Simulation summary

Calculations on Ga2AlBP4 (space group P3m1) (+3% biaxial strain in the (10-10) plane, other dimensions held) with DFT-r2SCAN (remark: without LO-TO splitting) yield a highest zone-center phonon frequency of 652 cm-1.

Calculations on CsF6RbW (space group P3m1, trigonal) with DFT-HSE06 (remark: without LO-TO splitting) yield a highest zone-center phonon frequency of 607 cm-1.

Calculations on AgGaMg2O4 (space group I-42m, tetragonal) (+3.38% shear strain between [001] and [100]) with DFT-PBEsol (remark: without LO-TO splitting) yield a highest zone-center phonon frequency of 630 cm-1.

Calculations on tantalum phosphide (space group I4_1md, tetragonal) (-1.2% uniaxial strain along [001]) with PET-MAD-S 1.6 (machine-learned potential) (remark: without LO-TO splitting) yield a highest zone-center phonon frequency of 394 cm-1. In the lab, unstrained TaP (non-centrosymmetric body-centred tetragonal (NbAs type), I41md) shows a highest zone-centre phonon of 410.9 cm⁻¹ (single crystal, 300 K, polarized micro-Raman).

With DFT-PBEsol, we obtain for In2La5N2Sc (space group I4/mmm, tetragonal) (remark: without LO-TO splitting) a highest zone-center phonon frequency of 412 cm-1.

With r²SCAN+D3(BJ), we obtain for Ba4BiTaO8 (space group Cmmm) (remark: without LO-TO splitting) a highest zone-center phonon frequency of 801 cm-1.

Calculations on β-gallium selenide (+2% biaxial strain in the (10-10) plane) with r²SCAN+D3(BJ) (remark: without LO-TO splitting) yield a highest zone-center phonon frequency of 306 cm-1. In the lab, unstrained GaSe (hexagonal layered (beta), P63/mmc) shows a highest zone-centre phonon of 306.4 cm⁻¹ (single crystal, Raman scattering).

With WC, we obtain for half-Heusler MgPtSb (+1% biaxial strain in the (110) plane) (remark: without LO-TO splitting) a highest zone-center phonon frequency of 235 cm-1.